According to PBE, AlVO4 [P6_3mc] (constrained to the AlPO4 lattice) has a mean distance to the nearest neighbour of 1.635 Å and a mean distance from the V site to its 4 nearest neighbours of 1.633 Å.
At the GLLB-SC level, Ge3Si3N8 [Cc] (-1.5% biaxial strain in the (100) plane, other dimensions held) shows a calculated band gap of 5.55 eV.
At the PET-OMat-S (machine-learned potential) level, MnZn3SeTe3 [Amm2] shows a shear modulus (Hill average) of 17.82 GPa, a Young's modulus (Hill average) of 47.08 GPa, a Poisson's ratio (Hill average) of 0.321, a longitudinal speed of sound in a polycrystal of 3.608 km/s, a transverse speed of sound in a polycrystal of 1.853 km/s and an elastic Debye temperature of 202.2 K.
At the RPBE level, In3PAs2 [P3m1] (under biaxial strain of -1.5% in the (0001) plane) shows a volume of 29.2 Å³ per atom.
According to PBE, NaCrSe2 [R-3m] has a volume of 21.1 Å³ per atom. In the lab, it shows a volume of 20.50 Å³/atom (300 K, diffraction).
At the PBE+D3 level, BaAu2Se2 [I4/mmm] (remark: doubtful) shows a density of states within about 0.2 eV of the Fermi level of 0.038 states/eV per atom.
At the HSEsol level, ordered NaTa0.5Nb0.5O3 [Fm-3m] (at 12 gigapascals) shows a calculated smallest direct gap of 3.322 eV.
At the PBEsol level, Re3Fe3Pt2 [Amm2] (-4.5% uniaxial strain along [001]) shows a lattice constant a of 4.263 Å, a lattice constant b of 5.506 Å, a lattice constant c of 8.828 Å, a density of 17.89 g/cm³, a mean distance to the nearest neighbour of 2.502 Å and a shortest distance from Pt to its first shell of neighbours of 2.535 Å.
At the PBEsol level, ScInO3 [R32] (-0.5% [1-100] uniaxial strain) shows an energy relative to the unstrained cell of 0.194 meV/atom and a uniaxial stress, positive in tension of -0.977 GPa.
At the RPBE level, CdSnO3 [R32] (remark: doubtful) shows a hole mass (harmonic mean over directions) of 1.739 m_e.
At the PBEsol level, InNbC2 [P6_3mc] shows a calculated smallest direct gap of 1.273 eV.
At the r2SCAN+SOC level, AuCu3-type ThSn3 [Pm-3m] shows an energy of formation of -0.42 eV per atom.
According to PET-OMat-S (machine-learned potential), GeHf2N4 [Pm] has an energy of formation of -1.02 eV per atom.
According to PBE+D3(BJ), TiSnSe4 [P2/m] (at 4 gigapascals) has a lattice constant a of 5.548 Å, a lattice constant b of 3.586 Å, a lattice constant c of 6.500 Å, a density of 6.195 g/cm³ and a mean distance to the nearest neighbour of 2.569 Å.
At the HSE06 level, thiospinel FeIn2S4 (+2.4% [001] uniaxial strain) shows a net moment of 0.57 μB per atom.
At the EAM (force field) level, TiMg [P4/mmm] shows a volume of 19.6 Å³ per atom.